tetragonal CaC4O4 (space group I4_1/amd, no. 141) by DFT (r2SCAN) → magnetic moment per atom 0.00 μB/atom
Sr2Ag (space group C2/m) by DFT (r2SCAN) → electrical resistivity of a square nanowire 8 nm wide at 300 K (r2SCAN, with any SOC correction) 39.2 μΩ cm, electron transport relaxation time τtr at 300 K (Drude model, r2SCAN, incl. any SOC correction) 17.8 fs, r2SCAN Ziman electron-phonon resistivity at 77 K, SOC-corrected where applicable 5.85 μΩ cm, r2SCAN plasma energy including any spin-orbit correction 3.28 eV, d ln ρe-ph/dT at T = 300 K (r2SCAN, SOC-corrected where applicable) 0.339 % per K, r2SCAN electrical resistivity anisotropy ratio (max/min, including any SOC correction) 1.74
Tb (space group R-3m), (10-14) surface by r²SCAN+rVV10 → WF 3.28 eV [experiment: Tb (hcp, P63/mmc): work function 3.09 eV (photoelectric)]
orthorhombic CuCo3Y4 (space group Pmm2, no. 25) by DFT (r2SCAN) → mass density 5.87 g/cm^3, energy above the lowest-energy combination of other phases 54 meV per atom, cohesive energy per atom 4.41 eV/atom, D(EF) 0.56 per eV per atom
orthorhombic GaCdSbTe (space group Pmn2_1, no. 31) by r²SCAN+rVV10 → heat of formation -0.33 eV/atom
K3Cu3P2 (space group R-3m) by DFT (r2SCAN) → bulk modulus 30 GPa
tetragonal GaCaN (space group P4/nmm, no. 129) by Meep, on r²SCAN+rVV10 → wire-grid extinction ratio (ER) at λ = 365 nm 14.3 dB, pass-axis transmittance of the wire grid at 365 nm 69 %
CuSn2Sb3 (space group Cc) by DFT (r2SCAN) → magnetic moment per atom 0.00 μB/atom
monoclinic Ag5LaBa2S6 (space group C2/m, no. 12) by DFT (r2SCAN) → mass density 5.66 g/cm^3, energy above the lowest-energy combination of other phases -16 meV per atom, cohesive energy per atom 4.13 eV/atom
orthorhombic CoFe14Si (space group Cmmm, no. 65) by DFT (r2SCAN) → magnetic moment per atom 2.38 μB/atom
orthorhombic AuCuS (space group Cmcm, no. 63) by DFT (r2SCAN) → lattice thermal conductivity along the a axis at 300 K from the Boltzmann transport equation with r2SCAN 4.22 W m⁻¹ K⁻¹, BTE-calculated b-direction phonon thermal conductivity κph at 300 K in r2SCAN 1.61 W m⁻¹ K⁻¹, phonon thermal conductivity along the c axis at 300 K from r2SCAN Boltzmann transport calculations 3.07 W m⁻¹ K⁻¹, mean free path above which phonons carry half of the heat at 300 K (Boltzmann transport, r²SCAN) 19.4 nm, Tr(κL)/3 of the isotopically pure material at 300 K (BTE, r2SCAN functional) 2.98 W m⁻¹ K⁻¹, r2SCAN BTE 4ph share of heat-carrying phonon scattering at T = 300 K 21.2 %
Nd2CoPtO6 (space group P21/c), temperature: 300, grain: 50, mass of: Nd, mass: 45.0 by Boltzmann equation in r²SCAN+U, with Nd's mass set to 45 → mean relative phonon linewidth at 300 K (BTE, r2SCAN+U, one element's mass changed) 1.75 %, relative coherence contribution to the lattice thermal conductivity at 300 K (BTE, r2SCAN+U, mass of one element modified) 8.21 %, proportion of heat-carrying phonon scattering caused by 4-phonon interactions at 300 K (Peierls-Boltzmann equation, r2SCAN with a Hubbard U correction, one element assigned a different mass) 4.8 %, mean free path Λ50 at which the normalised cumulative κ_lat reaches 0.5 (r²SCAN+U BTE, one element's mass modified, T = 300 K) 22.8 nm
tetragonal Fe8Mn (space group I4/mmm, no. 139) by DFT (r2SCAN) → volume 11.9 Å3/atom
tetragonal NbZr2Si2 (space group P4/mbm, no. 127) by DFT (r2SCAN) → magnetic moment per atom 0.00 μB/atom
monoclinic BeSiSbP (space group Cc, no. 9) by Boltzmann equation in r²SCAN → fraction of the phonon thermal conductivity carried by interband tunneling at 300 K (r2SCAN BTE) 0.06 %, lattice thermal conductivity anisotropy ratio κ_max/κ_min at 300 K (BTE, r2SCAN) 1.10, smallest eigenvalue of the κL tensor at 300 K (r2SCAN-BTE) 45.66 W m⁻¹ K⁻¹, average phonon linewidth-to-frequency ratio at 300 K from the Boltzmann transport equation with r2SCAN 0.30 %, average lattice thermal conductivity at 300 K from the Boltzmann transport equation with r2SCAN 47.56 W m⁻¹ K⁻¹, direction-averaged κL (r2SCAN, 300 K, 20 nm grains) 4.32 W m⁻¹ K⁻¹
cubic ordered Mg0.25Cd0.75S (space group P-43m, no. 215) by HSEsol → calculated direct band gap 2.59 eV, calculated band gap with SOC 2.56 eV, mass density 4.23 g/cm^3, energy above the lowest-energy combination of other phases 18 meV per atom
orthorhombic Zn2MgSe3 (space group Cmc2_1, no. 36), temperature: 300 by derived from AMSET without the carriers' screening of phonons (r²SCAN's bands fitted to HSE06's, with spin-orbit coupling), and from the phonons' Boltzmann equation (r²SCAN+rVV10) → maximum n-type thermoelectric figure of merit at 900 K (κL scaled from 300 K) 0.12
chalcopyrite GaCuTe2, temperature: 300 by hybrid DFT (HSE06) → lattice thermal conductivity along the most conductive direction at 300 K from the Boltzmann transport equation with HSE06 10.23 W m⁻¹ K⁻¹, κL,avg (300 K, isotopically pure, BTE, HSE06) 10.06 W m⁻¹ K⁻¹, Γ_4ph/Γ_total of heat-carrying modes (300 K, BTE, HSE06) 15.3 %, phonon mean-free-path at a normalised accumulated thermal conductivity of 0.5 at 300 K (Peierls–Boltzmann equation, HSE06) 160.8 nm, a-axis lattice thermal conductivity at 300 K (BTE, HSE06) 9.71 W m⁻¹ K⁻¹, phononic thermal conductivity κph parallel to the crystallographic b axis at 300 K from the BTE at the HSE06 level 9.71 W m⁻¹ K⁻¹ [experiment: thermal conductivity 7.4 W/(m K) (300 K)]
(100)-oriented orthorhombic CuFe2Ge2 surface (space group Pnma, no. 62) by DFT (r2SCAN) → WF 4.96 eV
monoclinic Y2S3 (space group C2/m, no. 12), temperature: 300 by Boltzmann equation in PET-MAD, on a structure that the potential relaxed and DFT didn't → mean lattice thermal conductivity κL at 300 K (BTE, machine learning potential) 2.97 W m⁻¹ K⁻¹, lattice thermal conductivity along the most conductive direction at 300 K from the Boltzmann transport equation with a machine-learned potential 4.96 W m⁻¹ K⁻¹, lowest principal lattice thermal conductivity (LTC) at 300 K from a phonon BTE calculation with a machine learning potential (MLP) 1.16 W m⁻¹ K⁻¹, κL anisotropy (max/min) at 300 K from the phonon BTE with an ML potential 4.29, κL,avg (300 K, isotopically pure, BTE, MLIP) 2.99 W m⁻¹ K⁻¹, average phonon linewidth-to-frequency ratio at 300 K from the Boltzmann transport equation with a machine-learned interatomic potential 1.96 %
monoclinic TiCr2Te4 (space group C2/m, no. 12) by DFT (r2SCAN) → magnetic moment per atom 1.14 μB/atom
rhombohedral CaSeO3 (space group R-3, no. 148) by DFT (r2SCAN) → calculated Eg 4.90 eV
beta-CaSiO3 (space group P-1, no. 2) by hybrid DFT (HSE06) → calculated Eg 6.66 eV
rhombohedral Co3Ta (space group R-3m, no. 166) by DFT (r2SCAN) → calculated Eg 0.00 eV